DFT results

Formula	Symmetry	Method	Remark	Formation energy per atom [eV/atom]	expt.
PdK2ClBr3	Amm2	r2SCAN+SOC	-	-1.49	-
Hg5CdS2Te4	P3m1	DFT-PBEsol	-	-0.17	-
Sn2TiS3Se3	R3	DFT-r2SCAN	doubtful: it includes the strain energy of another functional's geometry	-0.72	-
AlCo3Mn2	Cmmm	PET-OMat-S (machine-learned potential)	-	-0.25	-
CuAu-type InAgS2	-	DFT-r2SCAN	-	-0.57	-
W2Ca3P6	I4/mmm	DFT-r2SCAN	-	-0.62	-
Sb2SSe2	C2/m	MACE-MPA-0+D3(BJ) (machine-learned potential)	doubtful: it relaxed to a cell whose proportions differ from the given one's by over 8%	-0.29	-
Cu3In2KP2	R-3m	DFT-HSE06	-	-0.09	-
Cu2FeCa3O6	C2/m	AM05	-	-1.92	-
Ga2AlZn3Y6	Immm	SevenNet-l3i5 (machine-learned potential)	-	-0.48	-
BiInO2	R-3m	MACE-MPA-0 (machine-learned potential)	-	-1.35	-
Cu2LaCaAs2	P-3m1	DFT-PBEsol	-	-0.89	-
Tl2Ca2SrAs4	C2/m	TM	doubtful: it includes the strain energy of another functional's geometry	-0.62	-
ReTaSi	P-62m	TPSS	-	-0.51	-
CdC2N2Se2	C2/c	DFT-PBEsol	-	0.30	-
D022 Ni3W	-	AM05	-	-0.11	-
rock-salt NaBr	Fm-3m	PET-OMAD-S (machine-learned potential)	-	-1.66	formation enthalpy -1.871 eV/atom (compiled standard enthalpy)
Ti3V3C2N4	P3m1	DFT-PBEsol	-	-1.29	-
Sn2AgNi2	P3m1	LAK	doubtful: it includes the strain energy of another functional's geometry	0.05	-
GaIn3S6	R3	DFT-r2SCAN	-	-0.73	-
AgCuAu2Ba4As4	Imm2	DFT-HSE06	-	-0.98	-
BiMgRb	P4/nmm	DFT-HSE06	-	-0.57	-
Zr2ScN2	Immm	rSCAN	doubtful: it includes the strain energy of another functional's geometry	-1.66	-
ThCdK2Te3S	Pm	DFT-r2SCAN	-	-1.31	-
Sc2Si3	Imm2	DFT-r2SCAN	-	-0.56	-
NbHfC2	R3m	TM	-	-0.64	-
cubic perovskite MgCsCl3	-	DFT-HSE06	-	-2.05	-
Nb2PdTe6	C2/m	r2SCAN+SOC	doubtful: it includes the strain energy of another functional's geometry	-0.47	-
Na2LiAgAu2C6	C2	DFT-PBEsol	-	0.39	-
Ga3AlTa4B4	Cm	DFT-r2SCAN	-	-0.46	-
Ga2Cu4Zr3	P-62m	DFT-r2SCAN	-	-0.41	-
AgSb2Sn	P4mm	WC	doubtful: it includes the strain energy of another functional's geometry	0.16	-